Simulation summary

At the r²SCAN level, tetragonal LaPt2Ge2 (space group I4/mmm) shows a mean atomic volume of 19.7 A^3/atom.
According to r²SCAN, monoclinic BaSrMg2Zn4Ge4 (space group C2/m) has a mean atomic volume of 21.4 A^3/atom.
According to GGA-PBEsol, TiTaZn2 (space group P4/mmm) has a polycrystalline longitudinal sound velocity of 4.947 km s⁻¹, a polycrystalline shear wave velocity of 2.676 km s⁻¹ and an elastic Debye temperature θD of 359.4 K.
According to GGA-PBEsol, monoclinic AgAuSe2 (space group C2/m) has a bulk modulus B of 46 GPa.
According to PET-OMAD-S (machine-learned potential), Ti3SnC (space group Pm-3m) has a mean atomic volume of 14.8 A^3/atom.
According to PET-OMat-S (machine-learned potential), InGaS2 (space group Pmn21) (-1.6% uniaxial strain along [010]) (remark: doubtful: it relaxed to a cell whose proportions differ from the given one's by over 8%) has a mean atomic volume of 25.6 A^3/atom.
According to HSE, rhombohedral In3Ga5P2As6 (space group R3m) ([1-100]–[0001] shear strain: +2.4%) has a calculated bandgap of 0.64 eV.
According to r²SCANh, alpha-cristobalite SiO2 (space group P41212) (biaxially strained by +1% in the (100) plane) has a calculated bandgap of 7.09 eV. In experiments on unstrained SiO2 (phase not stated), the band gap is 9.0 eV (indirect).
According to GGA-PBEsol, W (space group Im-3m) (+0.5% uniaxial strain along [111]) has a mean atomic volume of 15.7 A^3/atom. When unstrained W (Im-3m) is measured, the volume is 15.85 Å³/atom (298 K, diffraction).
At the MACE-MPA-0 (machine-learned potential) level, rhombohedral HgMn4S2Te3 (space group R3m) (remark: not the ground state) shows a mean atomic volume of 29.4 A^3/atom.
At the M06-SX level, cubic RhIn2 (space group Fm-3m) (remark: doubtful: it includes the strain energy of another functional's geometry) shows an energy difference ΔE with respect to the I4/mcm phase of 119.6 meV/atom.
According to MACE-MPA-0 (machine-learned potential), Ba4SnSiO8 (space group Pm) has a lowest zone-center optical phonon frequency (negative if imaginary) of -31.50 cm-1.
According to OFR2, TiNbRu2 (space group P4/mmm) has a density of electronic states g(E) within roughly 0.2 eV on either side of the Fermi level of 1.018 states/eV per atom and an average electron speed at the Fermi level of 3.181 10⁵ m/s.
At the r²SCAN level, monoclinic Mg2HfO4 (space group C2/m) shows a mean atomic volume of 12.6 A^3/atom.
According to PET-MAD-S 1.6 (machine-learned potential), tetragonal Ti3MoAl2 (space group P4/mmm) has a lowest zone-center optical phonon frequency (negative if imaginary) of 121.8 cm-1.
According to HSE, Li4HF3 (space group Pm-3m) has a formation energy of -2.39 eV per atom.
At the HSE level, trigonal In3Ga2AlSb6 (space group P3m1) shows a calculated minimum vertical band gap of 0.266 eV.
According to HSE, triclinic TlTeS (space group P1) (biaxially strained by +0.75% in the (001) plane) has a calculated minimum vertical band gap of 1.664 eV.
According to Stillinger-Weber (force field), wurtzite ZnTe (space group P63mc) (+1.2% biaxial strain in the (10-10) plane) has a mean atomic volume of 28.7 A^3/atom. Experimentally, unstrained ZnTe (P63mc) has a volume of 27.59 Å³/atom (diffraction).
At the PBEsol+SOC level, cubic TiPtCoAl (space group F-43m) (remark: not the ground state) shows a density of electronic states g(E) within roughly 0.2 eV on either side of the Fermi level of 0.765 states/eV per atom, a largest local magnetic moment (spin contribution) of 1.280 μB and a max. abs. orbital moment on a single atom of 0.031 μB.
At the MACE-MPA-0 (machine-learned potential) level, orthorhombic Sc3SeS2 (space group Immm) shows a bulk modulus B of 88 GPa.
At the GGA-PBEsol level, In2Al3AsP4 (space group R3m) shows a CBM effective mass of 0.36 mₑ.
At the GGA-PBEsol level, rhombohedral LaInS2 (space group R-3m) (remark: without LO-TO splitting) shows a highest Γ-point phonon frequency of 233 cm-1.
According to LDA+U, trigonal NaFeO6Br (space group P312) (remark: without LO-TO splitting) has a highest Γ-point phonon frequency of 733 cm-1.
At the HSE level, hexagonal Zr5NbC2N4 (space group P-6m2) shows a density of electronic states g(E) within roughly 0.4 eV on either side of the Fermi level of 0.190 states/eV per atom.
At the r²SCAN level, tetragonal V2Mn3 (space group I4/mmm) (remark: doubtful: a missing or small moment may come from starting with too little spin, or none) shows a mass per unit volume of 7.750 g cm⁻³, a mean nearest-neighbor separation of 2.452 Å, a cell length a of 2.839 Å, a lattice constant c of 14.18 Å and a mean first-shell distance at the Mn site of 2.560 Å.
At the PET-OMAD-S (machine-learned potential) level, monoclinic Ga2AlAsSe3 (space group Cm) shows a formation energy of -0.55 eV per atom.
According to rev-vdW-DF2, rhombohedral BaCaTe2 (space group R3m) (cell parameters taken from BaSrTe2) has a calculated minimum vertical band gap of 1.971 eV.
At the MACE-MPA-0 (machine-learned potential) level, tetragonal SrAu2Ge2 (space group I4/mmm) shows a mean atomic volume of 22.8 A^3/atom. In the lab, SrAu2Ge2 (I4/mmm) shows a volume of 21.05 Å³/atom (diffraction).
According to GGA-PBEsol, RhGe2 (space group Fm-3m) has a mean atomic volume of 16.8 A^3/atom.
According to PET-MAD-S 1.6 (machine-learned potential), IrRhZnSi (space group F-43m) has a formation energy of -0.63 eV per atom.
At the r²SCAN level, tetragonal Sr4ZnS5 (space group I4/mmm) shows a CBM effective mass of 0.38 mₑ.